Simulation summary

- HfTiCl8 [P2]: r2SCAN+rVV10 formation energy -2.0 eV per atom
- Mo1 Te4 W1 [Cm, monoclinic]: DFT (r2SCAN) (remark: doubtful: it includes the strain energy of another functional's geometry) formation energy -0.2 eV per atom
- Sn6 V6 Y1 [P6/mmm, hexagonal]: SCAN (remark: doubtful: it includes the strain energy of another functional's geometry) formation energy -0.3 eV per atom
- α-cristobalite SiO2 [P41212]: DFT (PBE) (remark: doubtful: it includes the strain energy of another functional's geometry) formation energy -2.7 eV per atom [experiment: formation enthalpy = -909.5 kJ/mol (α-cristobalite, 298 K)]
- NbAsP [Cm]: LAK (remark: doubtful: it includes the strain energy of another functional's geometry) formation energy -0.6 eV per atom
- S7 Sb8 Se5 [Pm, monoclinic]: PET-MAD-S 1.6+D3(BJ) (machine-learned potential) formation energy -0.3 eV per atom
- As4 Ga3 In3 P2 [C222, orthorhombic]: MACE-MPA-0 (machine-learned potential) formation energy -0.3 eV per atom
- rock-salt RbCl [Fm-3m]: PET-OMat-S+D3(BJ) (machine-learned potential) formation energy -2.2 eV per atom [experiment: formation enthalpy = -2.256 eV/atom (B1, 298.15 K)]
- CuPt-type Ga2AsSb: PET-OMat-S (machine-learned potential) formation energy -0.2 eV per atom
- ZrSn2Se6 [C2/m]: PBE+D3(BJ) formation energy -0.6 eV per atom
- Ta4CN3 [Fmm2]: PET-MAD-S 1.6 (machine-learned potential) formation energy -1.2 eV per atom
- Li1 Nb1 O3 [C2/m, monoclinic]: SevenNet-0 (machine-learned potential) formation energy -2.5 eV per atom [experiment: Li1 Nb1 O3 (rhombohedral, R3c): formation enthalpy = -1342 kJ/mol (powder, 298 K, oxide melt solution calorimetry with thermochemical cycle)]
- FeNiB2 [Pmn21]: DFT (PBEsol) formation energy -0.4 eV per atom
- ferroelectric NaNO2: DFT (PBE) formation energy -0.9 eV per atom [experiment: formation enthalpy = -359 kJ/mol (rhombic, 298 K)]
- ZrTiN2 [R-3m]: DFT (PBE) formation energy -1.7 eV per atom
- Ge1 Ru1 Ti1 [P4/nmm, tetragonal]: MACE-MPA-0 (machine-learned potential) formation energy -0.6 eV per atom
- A15 Ta3Sn: PET-OMat-S (machine-learned potential) formation energy 0.0 eV per atom
- Al2InB3Sb3As3 [Cm]: PET-OMat-S (machine-learned potential) formation energy 0.3 eV per atom
- Ca2 O6 Ta1 V1 [P4/mmm, tetragonal]: DFT (r2SCAN) (remark: doubtful: it includes the strain energy of another functional's geometry) formation energy -3.1 eV per atom
- Ir3 Se5 Te1 [Cm, monoclinic]: DFT (r2SCAN) formation energy -0.4 eV per atom
- Ge1 S3 Sn4 Te2 [R3m, rhombohedral]: MACE-MPA-0 (machine-learned potential) formation energy -0.3 eV per atom
- Ca2 O6 Sn1 Ti1 [P4/mmm, tetragonal]: DFT (r2SCAN) (remark: doubtful: it includes the strain energy of another functional's geometry) formation energy -2.9 eV per atom
- Al8 Cu1 Mo2 Ni1 [P4/mmm, tetragonal]: SevenNet-l3i5 (machine-learned potential) formation energy -0.2 eV per atom
- fergusonite LaNbO4: DFT (PBE) (remark: doubtful: it includes the strain energy of another functional's geometry) formation energy -3.2 eV per atom
- As1 F6 K1 [R-3, rhombohedral]: DFT (PBEsol) formation energy -2.4 eV per atom
- O3 Sr1 Zr1 [Imma, orthorhombic]: DFT (PBE) formation energy -3.3 eV per atom [experiment: O3 Sr1 Zr1 (Pnma): formation enthalpy = -1767.3 kJ/mol, or -3.6634 eV/atom (298 K)]
- Ge5 Si1 [I-4m2, tetragonal]: DFT (r2SCAN) formation energy 0.0 eV per atom
- Fe2 Pb1 S3 [Cmcm, orthorhombic]: DFT (PBEsol) formation energy -0.4 eV per atom
- As1 In4 P3 [Cm, monoclinic]: DFT (PBE) formation energy -0.2 eV per atom
- Al2 Co1 Cu1 [Pmn21, orthorhombic]: MACE-MPA-0 (machine-learned potential) formation energy -0.3 eV per atom
- BaCaSi4 [C2221]: WC (remark: doubtful: it includes the strain energy of another functional's geometry) formation energy -0.4 eV per atom
- O4 Si1 Ti1 [C2, monoclinic]: DFT (r2SCAN) (remark: doubtful: it includes the strain energy of another functional's geometry) formation energy -3.1 eV per atom